Calculated properties

| compound | space group | system | functional | remark | result | experiment |
|---|---|---|---|---|---|---|
| Ba₂TiPbO₆ | Amm2, no. 38 | biaxial ε∥ = -1.5%, (001) plane | SevenNet-0 (machine-learned potential) | - | strain energy per atom 4.777 meV atom⁻¹; average in-plane stress (tensile positive) -3.420 GPa | - |
| SrAl₂TiO₆ | P4/mmm, no. 123 | - | r²SCAN | - | calculated E_gap 0.55 eV | - |
| Mg2Sb | Fm-3m | - | SevenNet-0 (machine-learned potential) | - | mean atomic volume 27.2 A^3/atom | - |
| ScGaAl₄N₆ | Cm, no. 8 | - | PBEsol | - | electron effective mass 0.31 m_e | - |
| FeMnCdPb | P4mm | at 4.5 GPa | WC | - | magnetic moment 1.43 μB per atom | - |
| BaAg₂GeS₄ | I4̄2m, no. 121 | biaxial ε∥ = +3%, (001) plane | LAK | - | directionally averaged hole effective mass (harmonic mean) 0.586 m_e; strain energy per atom 10.75 meV atom⁻¹; average in-plane stress (tensile positive) 2.294 GPa | - |
| rock salt SiC | Fm3̄m, no. 225 | biaxial ε∥ = +1%, (001) plane | non-SCC DFTB (tight binding) | - | mean atomic volume 11.6 A^3/atom | unstrained SiC (R3m): volume 10.34 Å³/atom (diffraction) |
| Fe₃Co | Cmmm, no. 65 | -0.8% uniaxial deformation along [100] | PBEsol | - | mean atomic volume 10.9 A^3/atom | - |
| TiO₂ | P4₂/mnm, no. 136 | in the unit cell of VO₂ | PET-OMAD-S (machine-learned potential) | - | lowest Γ-point phonon frequency excluding acoustic modes (imaginary reported as negative) 99.21 1/cm | - |
| In₄N₃F₃ | C2, no. 5 | - | PBEsol | - | avg. 1NN shell distance (In site) 2.226 angstrom | - |
| VO₂(B) | - | strained +1.8% in shear between [010] and [001] | PBEsol | - | density of states N(E) averaged over approximately EF ± 0.4 eV 0.430 states/eV per atom; electron spin polarization in an energy window around EF 82.17 %; highest spin magnetic moment among all atomic sites 0.792 μB; strain energy per atom 0.734 meV atom⁻¹; shear stress 1.178 GPa | - |
| Fe₉PtNi₂ | P4/mmm, no. 123 | 5 GPa | PBEsol | - | unit cell dimension a 3.737 angstrom; lattice constant c 9.613 angstrom; ρ_calc 10.08 g/cm^3; nearest-neighbor distance averaged over all atoms 2.438 angstrom; smallest first-neighbour distance of iron 2.410 angstrom; longest Fe bond length in the first coordination shell 3.281 angstrom | - |
| cubic perovskite SrTiO₃ | - | biaxial ε∥ = +1%, (001) plane | r²SCAN | doubtful | directionally averaged hole effective mass (harmonic mean) 1.205 m_e | - |
| Ga₃AsSb₂ | P3m1, no. 156 | uniaxial strain ∥ [11̄00]: +3.6%, transverse dimensions constant | PBE | - | density of states N(E) averaged over approximately EF ± 0.2 eV 0.034 states/eV per atom | - |
| GeTeSe₄ | Cmmm, no. 65 | 6 GPa | PBEsol | doubtful: the cells may differ in a second way, such as a distortion that only some of them made, so their differences needn't come from the stated change | density of states N(E) averaged over approximately EF ± 0.2 eV 0.430 states/eV per atom | - |
| MnFe₃B₄ | Pm, no. 6 | biaxially strained by +2% in the (001) plane, cell otherwise fixed | PBEsol | doubtful | strain energy per atom 13.43 meV atom⁻¹ | - |
| CsAuTe | Pmma | - | PBEsol | doubtful | unit cell dimension a 5.924 angstrom; smallest first-neighbour distance of gold 2.613 angstrom; longest Au bond length in the first coordination shell 2.613 angstrom | a = 6.211, b = 5.327, c = 7.172 Å (diffraction, on the paper's own axes) |
| tetragonal perovskite SnTiO₃ | - | - | PBEsol+U | - | calculated direct band gap 2.286 eV | - |
| Cu₂WS₂Se₂ | Fmm2, no. 42 | +1.6% uniaxial deformation along [010] | PBE+D3(BJ) | - | strain energy per atom 1.038 meV atom⁻¹; applied uniaxial stress (σ > 0 for tension) 1.016 GPa | - |
| TiWN₂ | P3m1, no. 156 | - | PBEsol | - | formation energy -0.90 eV atom⁻¹ | - |
| Co4SiGe | P-6m2 | - | RPBE | - | formation energy -0.16 eV atom⁻¹ | - |
| NbCl₅ | P2₁/c, no. 14 | - | PBE+D3(BJ) | - | formation energy -1.33 eV atom⁻¹ | NbCl5 (C2/m): formation enthalpy -796 kJ/mol (298 K) |
| HfNiSi₂ | Pmm2, no. 25 | 5 GPa | PBEsol | - | density of states N(E) averaged over approximately EF ± 0.4 eV 0.401 states/eV per atom | - |
| WMoSe4 | P-6m2 | +1.6% biaxial strain in the (0001) plane | GW (G₀W₀@PBE) | doubtful | calculated E_gap 0.92 eV | Mo0.5W0.5Se2 (monolayer, P63/mmc): optical gap 1.57 eV (monolayer, 300 K, photoluminescence) |
| ordered PbHf₀.₅Ti₀.₅O₃ | R3m, no. 160 | - | HSE06 | - | calculated E_gap 4.11 eV | - |
| SrEuTi₂O₆ | I4̄2m, no. 121 | - | LDA | - | formation energy -3.57 eV atom⁻¹ | - |
| Fe₄WTeO₁₂ | Cmmm, no. 65 | - | RPBE | - | density of states N(E) averaged over approximately EF ± 0.4 eV 0.430 states/eV per atom; electron spin polarization in an energy window around EF -62.70 %; highest spin magnetic moment among all atomic sites 1.030 μB | - |
| gamma-TiCu | - | - | EAM (force field) | - | lowest Γ-point phonon frequency excluding acoustic modes (imaginary reported as negative) 166.9 1/cm | - |
| SrPbHfTiO₆ | I4̄, no. 82 | - | PBEsol | doubtful | electron effective mass 0.82 m_e | - |
| ordered Zr₀.₅Hf₀.₅Si | P2₁/m, no. 11 | - | WC | - | mean atomic volume 17.1 A^3/atom | - |
| Cu₂WS₄ | - | 2D form | PBEsol | - | valence band maximum below the vacuum level 5.69 eV | - |
| AlBNSb | P3m1 | - | LDA | - | density of states N(E) averaged over approximately EF ± 0.2 eV 0.177 states/eV per atom | - |